| Crystal | Symmetry | Functional | Result | experiment |
|---|---|---|---|---|
| La3TaO7 | P-1, triclinic | r2SCAN with spin–orbit coupling | valence spin splitting 0.00 meV; valence spin splitting coefficient α 0.00 eV Å; conduction spin splitting 0.00 meV; conduction spin splitting coefficient α 0.00 eV Å | - |
| La4Ir2F | Fd-3m, cubic | r2SCAN meta-GGA | magnetic moment 0.1 μB/atom | - |
| Na3YBi2Se6 | C2/m, monoclinic | r2SCAN shifted to the HSE06 gap with spin–orbit coupling | refractive index at 589 nm (perpendicular to the ab plane) 3.47; refractive index at 589 nm (along b) 4.38; refractive index at 589 nm (along a) 4.39 | - |
| KTlCdF4 | I4mm, tetragonal | HSE06 hybrid DFT | computed least direct gap 5.15 eV; computed band gap with spin-orbit coupling 4.94 eV; computed least direct gap with spin-orbit coupling 4.94 eV | - |
| BaHg6 | Pnma, orthorhombic | r2SCAN meta-GGA | mean Bader charge (Ba) 1.37 e; mean Bader charge (Hg) -0.23 e | - |
| K3Sb2(NO3)2F7 | C2/m, monoclinic | r2SCAN meta-GGA | volume 15 Å³/atom | volume 15.31 Å³/atom (diffraction) |
| HfNF | P21/c | r2SCAN meta-GGA | bulk modulus 157 GPa | - |
| NbFeRuIr | Pmmm, orthorhombic | r2SCAN meta-GGA | electrons per atom (filled shells, Ir 5d) 7.9; band centre from the Fermi level (filled shells, Ir 5d) -3.41 eV | - |